{"formula": "covellite cupric sulfide", "sg": "#194", "case": "+1.2% uniaxial strain along [0001]", "xc": "GGA-PBE", "volume per atom [Å^3/atom]": 17, "expt.": "unstrained CuS (P63/mmc): volume = 16.97 Å³/atom (diffraction)"}
{"formula": "Au8S", "sg": "#71", "case": "started as Imm2", "xc": "GGA-PBEsol", "volume per atom [Å^3/atom]": 19}
{"formula": "magnesium tin nitride", "sg": "#122", "xc": "PW91", "volume per atom [Å^3/atom]": 14}
{"formula": "ordered Hf0.25Ti0.75O2", "sg": "#121", "xc": "PET-MAD-S 1.6 (machine-learned potential)", "volume per atom [Å^3/atom]": 10}
{"formula": "Mg2LiGe", "sg": "#216", "xc": "GGA-PBE", "volume per atom [Å^3/atom]": 19}
{"formula": "Sn7C", "sg": "#8", "xc": "GGA-PBE", "volume per atom [Å^3/atom]": 31}
{"formula": "alpha-quartz silicon(IV) oxide", "sg": "#154", "case": "+2.4% biaxial strain in the (0001) plane", "xc": "PET-OMat-S (machine-learned potential)", "volume per atom [Å^3/atom]": 14, "expt.": "unstrained SiO2 (P3221): volume = 13.03 Å³/atom (diffraction)"}
{"formula": "ordered PdGe0.5Si0.5", "sg": "#26", "xc": "GGA-PBEsol", "volume per atom [Å^3/atom]": 15}
{"formula": "LiNbS3", "sg": "#161", "case": "-4.5% biaxial strain in the (0001) plane", "xc": "GGA-PBE", "volume per atom [Å^3/atom]": 19}
{"formula": "BaMnAu2", "sg": "#123", "case": "+1% biaxial strain in the (110) plane", "xc": "SevenNet-0 (machine-learned potential)", "volume per atom [Å^3/atom]": 25}
{"formula": "mu-Nb7Ni6", "xc": "SevenNet-0 (machine-learned potential)", "volume per atom [Å^3/atom]": 15}
{"formula": "FeCoB2", "sg": "Pmn21", "case": "+1.5% uniaxial strain along [010]", "xc": "GGA-PBEsol", "volume per atom [Å^3/atom]": 8}
{"formula": "HgCd2S2Se", "sg": "P3m1", "xc": "Stillinger-Weber (force field)", "volume per atom [Å^3/atom]": 26}
{"formula": "BaSrTe2O6", "sg": "Pm", "case": "+1% biaxial strain in the (001) plane", "xc": "LDA", "volume per atom [Å^3/atom]": 17}
{"formula": "ordered Cd0.5Zn0.5Ga2O4", "sg": "#216", "case": "+3% uniaxial strain along [001]", "xc": "r²SCAN", "volume per atom [Å^3/atom]": 11}
{"formula": "ordered Ge0.5Si0.5O2", "sg": "#44", "case": "at 7.5 GPa", "xc": "rigid-ion Morse (force field)", "volume per atom [Å^3/atom]": 17}